Calculated properties

rVV10 gives Mo2PtS8W (No. 187) a volume of 18.9 Å³ per atom.

MACE-MPA-0 (machine-learned potential) gives CuPS3 (No. 136) (at 6 GPa) a volume of 18.1 Å³ per atom.

PET-OMat-S (machine-learned potential) predicts that B2CTe (No. 122) (at 5 GPa) has a volume of 11.3 Å³ per atom.

rVV10 predicts that Br2HgI2Pb (No. 12) has a volume of 36.3 Å³ per atom.

GGA-PBEsol predicts that FIOPb2 (No. 67) has a volume of 23.1 Å³ per atom.

CHGNet 0.3.0 (machine-learned potential) predicts that Ru2Si (No. 225) (at 12 GPa) has a volume of 14.5 Å³ per atom.

GGA-PBEsol predicts that Au2RhTa (No. 123) has a volume of 16.1 Å³ per atom.

SevenNet-0 (machine-learned potential) gives Br2CsF4RbTe (No. 119) a volume of 30.0 Å³ per atom.

MACE-MPA-0 (machine-learned potential) gives Mg2Si (No. 129) a volume of 19.9 Å³ per atom. As measured, Mg2Si (Fm-3m) has a volume of 21.34 Å³/atom (diffraction).

r²SCAN predicts that CsRbH2Cl4 (I422) has a volume of 28.5 Å³ per atom.

MS1 predicts that ordered CdSe0.4Te0.6 (No. 160) has a volume of 32.7 Å³ per atom.

GGA-PBEsol gives CdHgSTe (Pmm2) (+0.8% biaxial strain in the (001) plane) a volume of 29.4 Å³ per atom.

PET-OMat-S (machine-learned potential) predicts that ordered Mg0.5Cd0.5As2 (No. 22) (1 + 1 superlattice) has a volume of 25.8 Å³ per atom.

GGA-PBEsol gives K3Rh3SeTe5 (No. 8) a volume of 26.5 Å³ per atom.

AM05 gives BaGe2PtSn (No. 107) a volume of 22.9 Å³ per atom.

r2SCAN+rVV10 predicts that AgAuN4Te2 (No. 2) has a volume of 25.5 Å³ per atom.

PET-MAD-S 1.6+D3(BJ) (machine-learned potential) gives Bi2I2STe (No. 156) a volume of 35.2 Å³ per atom.

GGA-PBEsol gives Au2Mg3Sc3 (No. 189) a volume of 21.0 Å³ per atom.

GGA-PBEsol predicts that Ag2In2Se3Te3Zn2 (No. 1) has a volume of 28.3 Å³ per atom.

HSE06+D3(BJ) predicts that TiPt3S8 (P-3m1) has a volume of 17.6 Å³ per atom.

MACE-MPA-0 (machine-learned potential) predicts that CrNa2S4Ti (No. 10) has a volume of 18.4 Å³ per atom.

GGA-PBEsol predicts that PtTa (No. 123) has a volume of 15.9 Å³ per atom.

GAM gives Hg4MgSeTe4 (No. 44) (at 1 GPa) a volume of 35.9 Å³ per atom.

PET-OMat-S (machine-learned potential) predicts that Ca8GeP2Sn (No. 139) (at 1 GPa) has a volume of 29.2 Å³ per atom.

GGA-PBEsol gives AgCuLa2Pt4Zn4 (No. 10) a volume of 17.5 Å³ per atom.

PET-OMAD-S (machine-learned potential) predicts that ClHIn (No. 139) (at 6 GPa) has a volume of 17.6 Å³ per atom.

r²SCAN predicts that Ta5Zr (No. 65) has a volume of 18.7 Å³ per atom.

r2SCAN+D3(BJ)-ATM gives VNO2F6 (Cmmm) (at 3 GPa) a volume of 11.1 Å³ per atom.

GGA-PBEsol predicts that eta-Mn3N2 (No. 139) (-1.6% uniaxial strain along [001]) has a volume of 9.1 Å³ per atom.

HSE predicts that Ag2In2SSe3 (No. 6) has a volume of 27.8 Å³ per atom.

rev-vdW-DF2 predicts that O2Pt (No. 186) (+2% biaxial strain in the (0001) plane) has a volume of 12.1 Å³ per atom.

r²SCAN predicts that TiCoAl (I4mm) (-1% uniaxial strain along [001]) has a volume of 13.4 Å³ per atom.